Computed values

Crystal; Space group; System; Functional; Result; measured
δ-HfN; -; (001) face, t_film = 6.7 Å; BLYP; DOS within ~0.2 eV of EF 0.306 states/eV per atom; -
Ag; -; (001)-oriented film, around 10 angstroms thick, outermost silver swapped out for iron; DFT (LDA); calculated Eg 0.00 eV; -
MgZn3O4; R3m; (11-20) surface, 4.8 Å film; PBE+D3(BJ); calculated direct gap Eg,dir 1.828 eV; MgZn3O4 (alloy, P63mc): band gap = 3.83 eV (film, optical absorption)
B2 TiRu; Pm-3m; (110) face, t_film = 8.7 Å; SevenNet-0 (machine-learned potential); surface formation energy 1.58 J/m2; -
Bi4Sb4S6TeSe5; Pm; -; PET-OMat-S+D3(BJ) (machine-learned potential); E_form -0.32 eV per atom; -
Ta2Ba3O8; R-3m; -; DFT-PBE; E_form -3.09 eV per atom; -
MoSTe; Cm; free-standing 2D crystal, 1L; MACE-MPA-0+D3(BJ) (machine-learned potential); cleavage energy Ecl 0.52 J/m2; -
BaSrMgWO6; F-43m; neutral Sr-on-W antisite, 40-atom cell, from the pure elements; DFT-PBE; formation enthalpy 10.92 eV; -
FeNi; P-6m2; (11-20) face, t_film = 8.8 Å; DFT-PBE; net spin moment 1.73 μ_B/atom; -
NbWS4; -; sheet; DFT (LDA); workfunction 6.12 eV; -
ScGaZnO4; R3m; (11-20) surface, 8.2 Å film; HSE03; calculated direct gap Eg,dir 4.002 eV; -
TaWN2; Pmn21; -; DFT-PBEsol; mean atomic volume 12.2 Å³/atom; -